Calculated properties

With N12, we obtain for orthorhombic intermetallic MgRuAl (Pmmm) a volume per atom of 17.8 Å3/atom.
With PBEsol, we obtain for rhombohedral gold gallium oxide AuGaO2 (R-3m) (at 20 GPa) a volume per atom of 10.9 Å3/atom.
With MS1, we obtain for tetragonal yttrium ruthenium rhodium carbide YRuRh2C (P4/mmm) a volume per atom of 14.2 Å3/atom.
With SevenNet-0 (machine-learned potential), we obtain for monoclinic Ag3NbS2TeSe (Cm) a volume per atom of 29.9 Å3/atom.
With SCAN, we obtain for tetragonal strontium calcium mercury germanide Sr3CaHg2Ge2 (P-4m2) a volume per atom of 28.2 Å3/atom.
Calculations on tetragonal AgBiOSe (P4/nmm) (under biaxial strain of +3% in the (110) plane) with SevenNet-l3i5+D3(BJ) (machine-learned potential) yield a volume per atom of 19.4 Å3/atom.
With HSE06, we obtain for MAX-phase Hf2SnN a volume per atom of 16.6 Å3/atom.
Calculations on rhombohedral lanthanum yttrium scandium oxide La2YScO6 (R3) with SevenNet-0 (machine-learned potential) yield a volume per atom of 15.5 Å3/atom.
With optB88-vdW, we obtain for cubic nickel tin nitride Ni3SnN (Pm-3m) (under biaxial strain of -1.5% in the (111) plane) a volume per atom of 12.0 Å3/atom.
With TM, we obtain for tetragonal sodium potassium iodide NaK2I3 (I4/mmm) a volume per atom of 39.5 Å3/atom.
With PET-OMat-S (machine-learned potential), we obtain for rhombohedral intermetallic NiMn (R-3m) a volume per atom of 10.7 Å3/atom. When NiMn (P4/mmm) is measured, the volume is 11.89 Å³/atom (diffraction).
With r²SCAN, we obtain for trigonal intermetallic CsIn5Bi2 (P3m1) a volume per atom of 36.8 Å3/atom.